C6H11NO5 (P1, #1) | vdW-DF3-opt1 | volume 7.8 Å³/atom; vs experiment: volume 8.15 Å³/atom (150 K, diffraction)